Calculated properties

NiRh<sub>3</sub> (P4/mmm) by r²SCAN => volume 13 Å³/atom
Sr<sub>2</sub>AgP (R-3m) by r2SCAN+rVV10 => volume 32 Å³/atom
C<sub>12</sub>H<sub>18</sub> (R-3) by r2SCAN+rVV10 => volume 8 Å³/atom
PbB<sub>4</sub>S<sub>7</sub> (Pmn2<sub>1</sub>) by r²SCAN => volume 16 Å³/atom
BiNi<sub>2</sub>O<sub>4</sub> (Fd-3m) by r2SCAN+U => volume 12 Å³/atom
La<sub>2</sub>Au<sub>4</sub>InSn<sub>3</sub> (P-4m2) by r²SCAN => volume 24 Å³/atom
RhBi3 (Pnma) by r2SCAN+rVV10 => volume 27 Å³/atom
KPuTeCl<sub>2</sub> (Cmcm) by r2SCAN+rVV10 => volume 33 Å³/atom
LaMg<sub>3</sub>Ru (P2<sub>1</sub>/m) by r²SCAN => volume 23 Å³/atom
Li<sub>3</sub>CuO<sub>2</sub>F<sub>2</sub> (Cmmm) by r²SCAN => volume 9 Å³/atom
Sc<sub>2</sub>Rh<sub>12</sub>Si<sub>7</sub> (P-3) by r²SCAN => volume 14 Å³/atom
Fr<sub>2</sub>CuInCl<sub>6</sub> (Fm-3m) by r2SCAN+rVV10 => volume 27 Å³/atom
Rb<sub>3</sub>Ca<sub>2</sub>PaTe<sub>6</sub> (C2/m) by r2SCAN+rVV10 => volume 38 Å³/atom
magnesium pyroborate (P1) by r²SCAN => volume 10 Å³/atom; vs expt.: Mg2B2O5 (P-1): volume = 9.52 Å³/atom (296 K, diffraction)
Zn<sub>3</sub>V<sub>2</sub>TeO<sub>10</sub> (P2<sub>1</sub>/c) by r²SCAN => volume 14 Å³/atom
YSc2Cu (Immm) by r²SCAN => volume 23 Å³/atom
Fe2TeS3 (Pm) by r²SCAN => volume 19 Å³/atom
Th<sub>2</sub>Rh<sub>5</sub>Ge<sub>2</sub> (P4/mmm) by r²SCAN => volume 18 Å³/atom
Ca<sub>2</sub>MgAg (P4/mmm) by r²SCAN => volume 28 Å³/atom
Sc2AgZn3 (Fmmm) by r²SCAN => volume 18 Å³/atom
NaScVCl<sub>6</sub> (P-31c) by r2SCAN+U => volume 24 Å³/atom
Na<sub>2</sub>MnBr<sub>6</sub> (P2<sub>1</sub>/c) by r2SCAN+U+rVV10 => volume 26 Å³/atom
DyFeSi (P4/nmm) by r²SCAN => volume 18 Å³/atom
VMo<sub>2</sub>NiP<sub>4</sub> (P-3m1) by r²SCAN => volume 14 Å³/atom
La<sub>2</sub>CuAl<sub>2</sub> (C2/m) by r²SCAN => volume 24 Å³/atom
ZrTaAs (I4/mmm) by r²SCAN => volume 18 Å³/atom
AgZnPS<sub>4</sub> (I-4) by r²SCAN => volume 22 Å³/atom; vs expt.: AgZnPS4 (Pna21): volume = 20.59 Å³/atom (diffraction)
NaPrCu<sub>2</sub>F<sub>8</sub> (I422) by r²SCAN => volume 13 Å³/atom
Y<sub>3</sub>Rh<sub>4</sub>B<sub>4</sub>C<sub>3</sub> (I4/mmm) by r²SCAN => volume 13 Å³/atom
CdNp<sub>4</sub>O<sub>12</sub> (P-1) by r²SCAN => volume 16 Å³/atom
ScNi<sub>4</sub>P<sub>3</sub> (P4/mmm) by r²SCAN => volume 12 Å³/atom
Zr<sub>3</sub>NiSi<sub>2</sub> (Pnma) by r²SCAN => volume 18 Å³/atom